Calculated properties

Calculations on HfZrTi₂O₈ (P4̄m2, tetragonal) with SevenNet-l3i5 (machine-learned potential) yield a volume of 11 Å³ per atom.
With rVV10, we obtain for B1 HfC a density of states within about 0.2 eV of the Fermi level of 0.141 states/eV per atom, a shear modulus (Hill average) of 177.7 GPa, a Young's modulus (Hill average) of 425.4 GPa, an elastic constant C11 of 494.6 GPa, an elastic constant C12 of 104.0 GPa and an elastic constant C44 of 166.8 GPa. Measurements on HfC (Fm-3m) find a shear modulus of 179 GPa (rock salt), a Young's modulus of 460 GPa, a C11 of 500 GPa (B1 NaCl, 298 K), a C12 of 114 GPa (B1 NaCl, 298 K) and a C44 of 180 GPa.